First-principles data

crystal & symmetry & case & experiment & theory & remark & result \\
\hline
(001) Tl$_2$ReCl$_2$Br$_4$ surface & C2/m & 11.8 Å slab & - & r2SCAN & not the ground state & maximum atom-resolved spin moment 2.028 μB \\
Ag$_2$TcI$_6$ & R$\bar{3}$ & Re-for-Tc substitution (Re$_{Tc}$), 1 in every 4 substituted & - & HSE06 & - & maximum atom-resolved spin moment 2.592 μB \\
(11$\bar{2}$0) RbCeSe$_2$ surface & R$\bar{3}$m & 4.3 Å slab & - & MS1 & - & maximum atom-resolved spin moment 0.938 μB \\
cubic indium arsenide & F$\bar{4}$3m & Na-for-In substitution (Na$_{In}$), 1 in every 16 substituted & - & LDA & - & maximum atom-resolved spin moment 0.000 μB \\
VBiO$_3$ & Pnma & - & - & LDA+U & - & maximum atom-resolved spin moment 1.825 μB \\
K$_2$IrO$_4$ & C2/m & neutral O vacancy defect (Vac$_{O}$) (next to 1 Ir), supercell size: 28 atoms & - & HSE06 & doubtful: differences from other cells or methods may come from unequal k-meshes, smearings or other settings & maximum atom-resolved spin moment 0.802 μB \\
VSn$_3$S$_6$Se$_2$ & Cm & - & - & LDA & - & maximum atom-resolved spin moment 0.896 μB \\
NiO2F & C2221 & (110) surface, 11.9 Å film & - & HSE06 & - & maximum atom-resolved spin moment 1.630 μB \\
(010) La$_3$Mn$_2$N$_5$ surface & Immm & 7.5 Å slab & - & HSE12s & not the ground state & maximum atom-resolved spin moment 3.246 μB \\
Li3Ce2C4O12F & P63/mmc & - & - & HSE06 & - & maximum atom-resolved spin moment 0.930 μB \\
(010) K$_2$AuCoO$_4$ surface & Amm2 & 11.1 Å slab & - & r2SCAN+rVV10 & - & maximum atom-resolved spin moment 1.626 μB \\
molybdenum tetrabromide & C2/m & - & - & vdW-DF & - & maximum atom-resolved spin moment 0.811 μB \\
Ba$_3$Hf$_2$O$_7$ & I4/mmm & Sc-for-Hf substitution (Sc$_{Hf}$), 1 in every 4 substituted & - & PBEsol+U & - & maximum atom-resolved spin moment 0.167 μB \\
Cs$_4$HF$_3$ & Pm$\bar{3}$m & O-for-F substitution (O$_{F}$), 1 in every 12 substituted & - & r2SCAN & doubtful & maximum atom-resolved spin moment 0.954 μB \\
RbMnI3 & P63/mmc & - & - & TASK & - & maximum atom-resolved spin moment 4.507 μB \\
(110) V$_2$Se$_3$ surface & P$\bar{1}$ & 8.0 Å slab & - & r2SCAN & not the ground state; doubtful & maximum atom-resolved spin moment 2.271 μB \\
Cu$_2$ZrF$_8$ & I422 & - & - & HISS & - & maximum atom-resolved spin moment 0.859 μB \\
KAgReBr3Cl3 & P1 & - & - & PBEsol & - & maximum atom-resolved spin moment 2.087 μB; formation energy referenced to the P312 phases of KAgReCl$_6$ and KAgReBr$_6$ -1.872 meV per atom \\
(100) Rb$_2$NiBr$_5$ surface & I4mm & 11.1 Å slab & - & r2SCAN & - & maximum atom-resolved spin moment 0.966 μB \\
3R-silver indium oxide & - & Hg-for-In substitution (Hg$_{In}$), 1 in every 7 substituted & - & LDA & - & maximum atom-resolved spin moment 0.064 μB \\
Ca$_6$TiO$_8$ & Fm$\bar{3}$m & N-for-O substitution (N$_{O}$) (5-fold site), x_N = 12.5% & - & LAK & doubtful: the cells may be in different spin or electronic states, so their differences needn't come from the stated change & maximum atom-resolved spin moment 0.527 μB \\
potassium manganese fluoride & I4/mcm & - & KMnF3 (Pnma): ordered moment = 4.8 μB (for Mn, give or take 0.2, at 10 K, by neutron diffraction, on a powder) & TASK & not the ground state & maximum atom-resolved spin moment 4.705 μB \\
(11$\bar{2}$0) KCrOsO$_6$ surface & P312 & 5.1 Å slab & - & r2SCAN & not the ground state & maximum atom-resolved spin moment 0.892 μB \\
Na2MnGeO4 & Pc & - & - & MVS & - & maximum atom-resolved spin moment 4.478 μB \\
iron(II) fluoride & Pa$\bar{3}$ & - & FeF2 (rutile, P42/mnm): ordered moment = 3.93 μB (single crystal, for Fe, high-energy nonresonant magnetic x-ray diffraction) & SCAN+rVV10 & - & maximum atom-resolved spin moment 3.727 μB \\
V$_2$AgO$_6$ & P$\bar{1}$ & - & - & PBEsol+U & - & maximum atom-resolved spin moment 0.409 μB \\
EuH$_2$C$_2$O$_6$ & Amm2 & - & - & GAM & - & maximum atom-resolved spin moment 6.274 μB \\
pentavanadium octasulfide & C2/m & - & ordered moment = 1.5 μB (for V, neutron diffraction) & r2SCAN & - & maximum atom-resolved spin moment 1.928 μB \\
MoInO$_4$ & P2$_1$/c & - & - & HSE06 & doubtful: differences from other cells or methods may come from unequal k-meshes, smearings or other settings & maximum atom-resolved spin moment 0.628 μB \\
Sr$_2$MnPt$_7$P$_3$ & F222 & - & - & HSE06 & - & maximum atom-resolved spin moment 4.506 μB \\
tribarium silicate & I4/mcm & Ge-for-O substitution (Ge$_{O}$) (next to 6 Ba), 1 in every 20 substituted & - & r2SCAN & doubtful & maximum atom-resolved spin moment 1.012 μB \\
ZrVTe4 & P2/m & sheet, 1 layer & - & TM & - & maximum atom-resolved spin moment 1.502 μB \\